LiCu3TiTe4 [P-43m], +4.5% biaxial strain in the (111) plane, other dimensions held by r2SCAN -> mean nearest-neighbour (NN) spacing 2.650 Å, minimum distance from Cu to its nearest neighbors 2.654 Å, distance from copper to the furthest atom in its first coordination sphere 2.713 Å
Ta2VCN2 [Cm] by PBEsol (remark: without LO-TO splitting) -> ω_max(Γ) 687 cm-1
WSeTe [C2/m], -3% biaxial strain in the (100) plane, other dimensions held by HSE06+D3(BJ) -> electronic density of states near the Fermi level (within about 0.2 eV) 0.176 states/eV per atom, strain energy Es 33.13 meV/atom, avg. in-plane stress (+ = tension) -8.746 GPa
B3Al2P2Sb3 [R3m] by PET-MAD-S 1.6 (machine-learned potential) -> mean atomic volume 19.1 A^3/atom
1T-PtS2 [P-3m1], -1.5% biaxial strain in the (10-10) plane by HISS -> computed band gap 1.61 eV [observed: unstrained PtS2 (P-3m1): band gap 0.7 eV (powder, quoted from Hulliger)]
CdZn3S3Se [R3m] by r2SCAN -> electron effective mass 0.17 m_0
WMoIrAl [F-43m] by PBEsol -> heat of formation -0.25 eV per atom
ZrAlSe [P4/nmm] by r²SCAN+rVV10 -> computed band gap 0.00 eV
Mg2Hg3Se3Te2 [R3m], +3% biaxial strain in the (0001) plane by PBEsol+D3(BJ) -> strain energy Es 12.75 meV/atom, avg. in-plane stress (+ = tension) 2.313 GPa
BaSrBiSbO6 [R3] by LC-ωPBE -> mean atomic volume 15.0 A^3/atom
Tl2Ga2S3Te [P3m1], at 2 GPa by HSE06+D3(BJ) -> computed band gap 0.74 eV
Al2Ga2PAs3 [Pmm2] by PBEsol -> mean atomic volume 22.1 A^3/atom